Co6ZrNiGe5 (space group P-6m2); GGA-PBEsol; density: 8.796 g/cm³; mean distance to the nearest neighbour: 2.421 Å; lattice constant a: 4.923 Å; lattice constant c: 7.796 Å; mean distance from the Ni site to its 6 nearest neighbours: 2.439 Å
Mg2Zn2STe3 (space group Pm); GGA-PBEsol; density: 4.415 g/cm³; mean distance to the nearest neighbour: 2.549 Å; lattice constant a: 7.362 Å; lattice constant b: 4.272 Å; lattice constant c: 7.508 Å; β of the conventional cell: 108.8 °
NbPt2Si3 (space group Pmc21); r²SCAN; density: 10.26 g/cm³; mean distance to the nearest neighbour: 2.455 Å; lattice constant a: 3.561 Å; lattice constant b: 9.357 Å; lattice constant c: 5.514 Å; mean distance from the Nb site to its 10 nearest neighbours: 2.726 Å
YH3 (yttrium trihydride) (space group Fm-3m), biaxially strained by -1.2% in the (001) plane; GGA-PBEsol; density: 4.606 g/cm³; mean distance to the nearest neighbour: 2.209 Å; shortest distance from H to its first shell of neighbours: 2.209 Å; longest distance from H to its first shell of neighbours: 2.209 Å; strain normal to the (001) plane: 2.322 % [observed: unstrained YH3 (hexagonal close-packed): density 3.946 g/cm³ (X-ray density)]
bcc potassium; GGA-PBEsol; density: 0.939 g/cm³ [observed: density 860 kg/m³ (at STP)]
SrCdF4 (space group P4/mmm); GGA-PBEsol; density: 5.301 g/cm³; mean distance to the nearest neighbour: 2.383 Å; lattice constant a: 3.932 Å; lattice constant c: 5.593 Å; mean distance from the Cd site to its 8 nearest neighbours: 2.369 Å
Ta4PI (space group P4mm); rev-vdW-DF2; density: 12.39 g/cm³; lattice constant a: 3.383 Å; lattice constant c: 10.32 Å; mean distance from the Ta site to its first shell of neighbours: 2.901 Å
Tl2TeCl6 (space group Fm-3m), uniaxial strain ∥ [001]: +1%; LDA; density: 5.361 g/cm³; mean distance to the nearest neighbour: 2.721 Å; shortest distance from Te to its first shell of neighbours: 2.515 Å; longest distance from Te to its first shell of neighbours: 2.521 Å; mean transverse strain: -0.342 %
cubic cesium zirconium iodide; r²SCAN; density: 4.492 g/cm³; mean distance to the nearest neighbour: 3.166 Å; lattice constant a: 11.83 Å; mean distance from the Zr site to its 6 nearest neighbours: 2.876 Å [observed: a = 11.613 Å (K2PtCl6 type)]
PrPd2Sb2 (space group I4/mmm); GGA-PBE; density: 8.543 g/cm³; mean distance to the nearest neighbour: 2.833 Å; lattice constant a: 4.521 Å; lattice constant c: 11.36 Å; mean distance from the Pd site to its 4 nearest neighbours: 2.666 Å
normal spinel magnesium aluminate; GGA-PBEsol; density: 3.549 g/cm³; mean distance to the nearest neighbour: 1.926 Å; lattice constant a: 8.106 Å; mean distance from the Mg site to its 4 nearest neighbours: 1.944 Å [observed: density 3.6 g/cm³ (spinel, 298 K), a = 8.083 Å (face-centred cubic)]
CoGe (cobalt monogermanide) (space group P63/mmc); GGA-PBEsol; density: 8.275 g/cm³; mean distance to the nearest neighbour: 2.370 Å; lattice constant a: 3.475 Å; lattice constant c: 5.048 Å; shortest distance from Co to another atom: 2.370 Å [observed: CoGe (Ni3Sn4 type, C2/m): density 8.24 g/cm³ (pycnometric)]
HfTi3MoN5 (space group R3m); GGA-PBE; density: 8.001 g/cm³; mean distance to the nearest neighbour: 2.147 Å; lattice constant a: 3.059 Å; lattice constant c: 37.51 Å; mean distance from the Mo site to its 6 nearest neighbours: 2.186 Å
HfSnSe4 (space group Cmmm); GGA-PBE; density: 6.166 g/cm³; mean distance to the nearest neighbour: 2.668 Å; lattice constant a: 9.004 Å; lattice constant b: 9.207 Å; lattice constant c: 3.983 Å; mean distance from the Se site to its 3 nearest neighbours: 2.705 Å
BePbSSe (space group R3m); GGA-PBEsol; density: 5.615 g/cm³; mean distance to the nearest neighbour: 2.409 Å; lattice constant a: 3.621 Å; lattice constant c: 25.57 Å; mean distance from the Be site to its 6 nearest neighbours: 2.858 Å
InAl2BN4 (space group Cm); PBE+D3(BJ); density: 4.736 g/cm³; mean distance to the nearest neighbour: 1.779 Å; lattice constant a: 11.14 Å; lattice constant b: 2.877 Å; lattice constant c: 5.158 Å; β of the conventional cell: 91.10 °
half-Heusler YNiBi; GGA-PBE; density: 8.690 g/cm³; mean distance to the nearest neighbour: 2.807 Å; lattice constant a: 6.483 Å; mean distance from the Ni site to its 8 nearest neighbours: 2.807 Å [observed: a = 6.408 Å (powder XRD)]
NiCr3C4 (space group Pmmm); GGA-PBE; density: 6.372 g/cm³; mean distance to the nearest neighbour: 2.034 Å; lattice constant a: 2.912 Å; lattice constant b: 4.104 Å; lattice constant c: 5.728 Å; mean distance from the Ni site to its 6 nearest neighbours: 2.047 Å
body-centered tetragonal tin (space group I4/mmm); GGA-PBE; density: 7.099 g/cm³; mean distance to the nearest neighbour: 3.321 Å; lattice constant a: 3.630 Å; lattice constant c: 4.215 Å; mean distance from the Sn site to its 12 nearest neighbours: 3.424 Å [observed: a = 3.182, c = 5.831 Å (diffraction); Sn (A5, I41/amd): density 7.3 g/cm³ (298 K)]
Na3AuI4 (space group R-3m); GGA-PBE; density: 4.864 g/cm³; mean distance to the nearest neighbour: 3.184 Å; lattice constant a: 4.553 Å; lattice constant c: 44.14 Å; mean distance from the Au site to its 6 nearest neighbours: 3.084 Å
PtSnSe4 (space group P-3m1); PBE+D3(BJ); density: 7.736 g/cm³; mean distance to the nearest neighbour: 2.631 Å; lattice constant a: 3.812 Å; lattice constant c: 10.74 Å; mean distance from the Pt site to its 6 nearest neighbours: 2.535 Å
LiAgF2 (space group Pmn21); GGA-PBE; density: 4.661 g/cm³; mean distance to the nearest neighbour: 1.988 Å; lattice constant a: 3.143 Å; lattice constant b: 6.801 Å; lattice constant c: 5.093 Å; shortest distance from Ag to another atom: 2.317 Å
Au2Pb (space group Fd-3m), +2% biaxial strain in the (001) plane; GGA-PBEsol; density: 15.70 g/cm³; mean distance to the nearest neighbour: 2.946 Å; shortest distance from Au to its first shell of neighbours: 2.802 Å; longest distance from Au to its first shell of neighbours: 2.867 Å; strain normal to the (001) plane: -2.714 %
Ba2LaVO6 (space group C2/m); GGA-PBEsol; density: 6.226 g/cm³; mean distance to the nearest neighbour: 2.108 Å; lattice constant a: 10.29 Å; lattice constant b: 5.929 Å; lattice constant c: 6.002 Å; β of the conventional cell: 125.3 °